formula; space group; system; functional; remark; result; experimental value
cubic FeAs; F-43m; -; AM05; -; computed band gap 0.00 eV; FeAs (Pnma): band gap 0 eV (metallic, no gap)
orthorhombic Pd3Sn; Pmmn; biaxial ε_∥ = +0.8%, (100) plane; DFT (PBEsol); -; "density of states within about 0.2 eV of the Fermi level 0.382 states/eV per atom; energy relative to the unstrained cell 1.671 meV/atom; mean in-plane stress, positive in tension 2.143 GPa"; -
rhombohedral CaZnO2; R-3m; R-3m ordering, 38% unlike pairs; SevenNet-0 (machine-learned potential); -; energy relative to the R-3m order with 25% unlike pairs -3.001 meV/atom; -
SiO2; P6422; -0.8% biaxial strain in the (0001) plane; PET-MAD-S 1.6 (machine-learned potential); -; "energy relative to the unstrained cell 0.777 meV/atom; mean in-plane stress, positive in tension -1.137 GPa"; -
rhombohedral GeGa2Te4; R-3m; -; DFT-LDA; -; formation energy -0.16 eV/atom; -
hexagonal CoPd; P-6m2; -; DFT (PBEsol); -; formation energy 0.11 eV/atom; -
cubic LiPd2Ga; Fm-3m; with the lattice vectors of LiPd2Sn; DFT (PBEsol); without LO-TO splitting; highest zone-center phonon frequency 339 cm-1; -
monoclinic SnPb2O6; C2/m; -; SevenNet-0 (machine-learned potential); -; formation energy -1.04 eV/atom; -
tetragonal BiAlO3; I4/mcm; -; DFT (PBE); doubtful: it includes the strain energy of another functional's geometry; formation energy -1.98 eV/atom; -
orthorhombic PAsO4; Pnma; biaxial ε_∥ = -2%, (100) plane; rev-vdW-DF2; -; mean electron effective mass 1.17 m_e; -
cubic ZrNF; F-43m; -; HSE06 hybrid DFT; -; computed band gap 4.72 eV; -
wurtzite MgSe; P63mc; +3.6% shear strain between [0001] and [11-20]; DFT (PBEsol); -; "mean distance to the nearest neighbour 2.565 Å; shortest distance from Mg to its first shell of neighbours 2.565 Å; longest distance from Mg to its first shell of neighbours 2.576 Å"; -
orthorhombic Ge3Si5; Cmm2; uniaxially strained by +1.6% along [010]; GW (G₀W₀@PBEsol); -; computed band gap 0.74 eV; -
β-Mn2V2O7; C2/m; +3% uniaxial strain along [100], other dimensions held; r2SCAN meta-GGA; -; net magnetic moment 0.91 μB/atom; -
orthorhombic HFeSe2; Pnnm; -; DFT (PBEsol); -; "density of states within about 0.2 eV of the Fermi level 0.452 states/eV per atom; spin polarisation near the Fermi level 8.12 %; largest spin moment on one atom 0.718 μB"; -
rhombohedral InBAsSb; R3m; at a pressure of 2 GPa; PET-OMat-S (machine-learned potential); -; volume 21.1 Å³/atom; -